{"compound": "titanium(III) nitride", "space_group": "No. 194", "system": "+2% uniaxial strain along [11-20]", "experiment": "unstrained TiN (Fm-3m): volume = 9.51 Å³/atom (diffraction)", "method": "MEAM (force field)", "volume [Å3/atom]": 10}